* NiAs-type BiNi, under uniaxial strain of -2% in the [0001] direction: r2SCAN (remark: without LO-TO splitting) highest optical phonon frequency at Γ 227 1/cm
* rutile-type MnF₂, biaxial ε∥ = +3.6%, (001) plane: LDA+U (remark: not the ground state; without LO-TO splitting) highest optical phonon frequency at Γ 463 1/cm [lab value: unstrained MnF2 (rutile, antiferromagnetic, P42/mnm): highest zone-centre phonon = 480.5 cm⁻¹ (5 K, Raman scattering)]
* monoclinic Al₂CuPt (P2/m): MACE-MPA-0 (machine-learned potential) (remark: without LO-TO splitting) highest optical phonon frequency at Γ 307 1/cm
* monoclinic Bi₄NO₄I (C2/m): SevenNet-0 (machine-learned potential) (remark: without LO-TO splitting) highest optical phonon frequency at Γ 476 1/cm
* tetragonal Ga₃In₂As₅ (I4̄m2): LDA (remark: without LO-TO splitting) highest optical phonon frequency at Γ 268 1/cm [lab value: In0.4Ga0.6As (alloy, F-43m): highest zone-centre phonon = 260 cm⁻¹ (far-infrared reflectivity)]
* diamond-cubic Ge: r2SCAN (remark: without LO-TO splitting) highest optical phonon frequency at Γ 299 1/cm [lab value: highest zone-centre phonon = 301 cm⁻¹ (diamond type, Raman scattering)]
* osbornite (TiN), under uniaxial strain of +1.5% in the [110] direction: GFN1-xTB (tight binding) (remark: without LO-TO splitting) highest optical phonon frequency at Γ 300 1/cm
* orthorhombic WGe₂SiO₈ (Cmm2): LDA (remark: without LO-TO splitting) highest optical phonon frequency at Γ 843 1/cm